Comparing methods with experiment: lattice constant a

face-centered cubic Na
- lab: 5.35 Å (A1, incomplete transformation by working at -253 C)
- lab: 5.339 Å (fcc, 78 K, induced by plastic deformation at -253 C)
- calculated, r2SCAN: 5.324 Å
- calculated, PBEsol: 5.257 Å

C15 ScCo2
- lab: 6.928 Å (MgCu2 type)
- lab: 6.89 Å (diffraction)
- calculated, r2SCAN+D3: 6.855 Å
- calculated, LDA: 6.666 Å
- calculated, optB88-vdW: 6.851 Å
- calculated, PBEsol: 6.775 Å
- calculated, PBE: 6.894 Å

Pt2CdZn (P4/mmm)
- lab: 2.9 Å (Guinier powder diffraction)
- calculated, PBEsol: 2.902 Å
- calculated, PBE: 2.947 Å
- calculated, r2SCAN: 2.923 Å

SrAuSb (P63/mmc)
- lab: 4.672 Å (diffraction)
- lab: 4.677 Å (single crystal, powder XRD)
- calculated, PBEsol: 4.684 Å
- calculated, r2SCAN: 4.72 Å

Ni3Sn2S2 (R-3m)
- lab: 5.468 Å (shandite, rhombohedral, 293 K, hexagonal setting, powder XRD)
- lab: 5.471 Å (powder neutron diffraction at room temperature)
- lab: 5.459 Å (diffraction)
- lab: 5.461 Å
- calculated, PBE: 5.562 Å

Pr3InC (Pm-3m)
- lab: 5.09 Å (cubic antiperovskite)
- calculated, PBE: 5.046 Å

fluorite PuO2
- lab: 5.396 Å (fluorite, ceramic, X-ray diffraction)
- lab: 5.397 Å (fluorite)
- lab: 5.4 Å (fluorite, 298 K)
- lab: 5.395 Å (298 K)
- calculated, PBEsol: 5.315 Å

half-Heusler DyAuPb
- lab: 6.728 Å (MgAgAs type, X-ray powder diffraction)
- calculated, PBEsol: 6.777 Å

spinel NiCr2O4 (Fd-3m)
- lab: 8.32 Å (H1_1 (spinel type), diffraction)
- lab: 8.319 Å (nichromite, cubic, powder X-ray diffraction)
- lab: 8.3 Å (spinel)
- calculated, HSE06: 8.312 Å
- calculated, PBE: 8.333 Å
- calculated, PBE0: 8.311 Å
- calculated, LDA: 8.073 Å
- calculated, r2SCAN: 8.294 Å

Y3CuGeS7 (P63)
- lab: 9.835 Å (hexagonal)
- calculated, HSE06: 9.842 Å

BaZnPF (P4/nmm)
- lab: 4.156 Å (293 K, diffraction)
- calculated, PBE: 4.171 Å

alpha-GaPO4 (P3121)
- lab: 4.874 Å (α-quartz structure, 173 K, diffraction)
- lab: 4.92 Å (powder, X-ray diffraction)
- lab: 4.901 Å (α-quartz homeotype, single crystal, 298 K)
- lab: 4.87 Å (trigonal)
- calculated, r2SCAN: 4.905 Å
- calculated, PBE: 5.01 Å
- calculated, LDA: 4.831 Å
- calculated, PBEsol: 4.924 Å

4H-Si
- lab: 3.84 Å (4H, single crystal, X-ray diffraction)
- lab: 3.837 Å (4-layer polytype, synchrotron X-ray diffraction)
- calculated, r2SCAN: 3.838 Å
- calculated, PBE: 3.858 Å
- calculated, PBEsol: 3.836 Å

Cs2ReCl6 (Fm-3m)
- lab: 10.258 Å (290 K, powder X-ray diffraction)
- lab: 10.26 Å (K2PtCl6 type)
- lab: 10.151 Å (7 K, powder X-ray diffraction)
- lab: 10.255 Å (diffraction)
- calculated, r2SCAN: 10.35 Å
- calculated, PBE: 10.56 Å
- calculated, PBEsol: 10.21 Å

NaNiAsO4 (R-3)
- lab: 4.955 Å
- calculated, r2SCAN: 4.942 Å
- calculated, HSE06: 4.961 Å
- calculated, PBE+U: 5.028 Å

Ce3AlN (Pm-3m)
- lab: 5.011 Å (X-ray powder diffraction)
- lab: 5.008 Å (cubic, nitrogen-deficient)
- calculated, PBEsol: 4.789 Å